Ge2SiC (P-4m2) (+0.75% uniaxial strain along [110]) was studied in r²SCAN, where its a-axis lattice constant equals 3.580 angstrom, its c equals 5.138 angstrom, its ρ equals 4.675 g/cm³, its average nearest-neighbor distance equals 2.152 angstrom, its minimum first-shell distance around C equals 2.095 angstrom and its distance from carbon to the furthest atom in its first coordination sphere equals 2.095 angstrom.
tetragonal AgPd3Hf2 (P4mm, #99) (uniaxial [001] strain of -0.5%) was studied in PET-OMat-S (machine-learned potential), where its average volume per atom equals 17.5 Å³/atom.
Within MGGAC, trigonal AgIr2Ru3 (P3m1, #156) is found to have a theoretical bandgap energy of 0.00 eV.
WMoIrPt (Pmmm) was studied in HSE12, where its electronic DOS in a window of about ±0.2 eV centered on the Fermi energy equals 0.357 states/eV per atom and its ⟨v_F⟩ equals 7.064 10⁵ m/s.
Within r²SCAN, orthorhombic ZrF4 (Fddd, #70) (lattice fixed to that of PtF4) is found to have a lowest zone-center optical phonon frequency (negative if imaginary) of 95.79 cm^-1, a mean electronic dielectric constant ε_∞ of 2.623 and a directionally averaged long-wavelength refractive index of 1.620. In experiments on unstrained ZrF4 (monoclinic, C2/c), the refractive index is 1.59 (at 589 nm, single value).
Within r²SCAN, Y2LuGaO (P4/mmm) (at 15 GPa) is found to have a lowest zone-center optical phonon frequency (negative if imaginary) of 114.4 cm^-1.
monoclinic ordered CdGeAs1.5P0.5 (C2, #5) was studied in r²SCAN, where its enthalpy of formation equals -0.16 eV atom⁻¹.
In4P2AsSb (I-42m) was studied in PET-OMAD-S (machine-learned potential), where its elastic stiffness coefficient c44 equals 33.24 GPa, its Poisson's ratio ν_H in the Hill approximation equals 0.294, its calculated Vickers hardness (empirical relation) equals 3.871 GPa, its longitudinal wave velocity of the polycrystalline aggregate equals 4.077 km/s, its transverse wave speed c_T in a polycrystalline solid equals 2.203 km/s and its θ_D^el equals 240.4 K.
Within LDA, trigonal PtZr2S2Se4 (P3m1, #156) is found to have an average volume per atom of 21.4 Å³/atom.
rhombohedral SnIn2CaO6 (R3, #146) (at a pressure of 12 GPa) was studied in HISS, where its average volume per atom equals 12.0 Å³/atom.
h-BN (P63/mmc) (+1.5% shear strain between [1-100] and [0001]) was studied in DD-r2SCANH, where its theoretical bandgap energy equals 6.74 eV. Measurements on unstrained BN (hexagonal, P63/mmc) find a band gap of 5.9 eV.
Within r²SCAN, LaY3In4S12 (Pm) is found to have an average volume per atom of 22.5 Å³/atom.
cubic Laves phase Co2Ti (shear strain of +3.6% between the [001] and [110] directions) was studied in PET-MAD-S 1.6 (machine-learned potential) (remark: without LO-TO splitting), where its highest-frequency Γ mode without LO–TO splitting equals 404 cm^-1.
rhombohedral Ti2C (R-3m, #166) was studied in GGA-PBEsol (remark: without LO-TO splitting), where its highest-frequency Γ mode without LO–TO splitting equals 655 cm^-1.
Within HSE06, Mn2AlGe (I4mm) (remark: doubtful: the cells may be in different spin or electronic states, so their differences needn't come from the stated change) is found to have an electronic DOS in a window of about ±0.2 eV centered on the Fermi energy of 0.242 states/eV per atom and a ⟨v_F⟩ of 3.674 10⁵ m/s.
Within r²SCAN, TiPt6Pd (P4/mmm) (+1% biaxial strain in the (001) plane) (remark: without LO-TO splitting) is found to have a highest-frequency Γ mode without LO–TO splitting of 190 cm^-1.
Within r²SCAN, triclinic Cu2SrGeS3Se (P1, #1) (remark: doubtful) is found to have a static dielectric constant ε_0 of 11.0.
Within r²SCAN, cubic HfSiO4 (F-43m, #216) is found to have an average volume per atom of 22.8 Å³/atom. In experiments on HfSiO4 (I41/amd), the volume is 10.73 Å³/atom (diffraction).
Within GGA-PBEsol, orthorhombic Au5V3 (Amm2, #38) (remark: doubtful) is found to have an electronic DOS in a window of about ±0.2 eV centered on the Fermi energy of 1.048 states/eV per atom, a DOS spin polarization near E_F of 27.03 % and a largest local magnetic moment (spin contribution) of 1.751 μ_B.
Within MACE-MPA-0 (machine-learned potential), 10H-ZnS (+1.5% equibiaxial strain in (11-20)) is found to have an average volume per atom of 20.6 Å³/atom. In experiments on unstrained ZnS (10-layer polytype, P63mc), the volume is 19.76 Å³/atom (diffraction).
Within GGA-PBEsol, orthorhombic Mg2CdS2Se (Cmc2_1, #36) is found to have a theoretical lowest direct bandgap of 2.281 eV.
Within r2SCANh, LiTaSe2 (P-6m2) is found to have a theoretical bandgap energy of 1.09 eV.
Within PET-OMat-S (machine-learned potential), triclinic BiInNa2IBr5 (P1, #1) is found to have a lowest zone-center optical phonon frequency (negative if imaginary) of 30.98 cm^-1.
Heusler Co2MnGa (Fm-3m) (-1% biaxial strain in the (111) plane) was studied in HSE06 (remark: doubtful), where its average volume per atom equals 13.3 Å³/atom.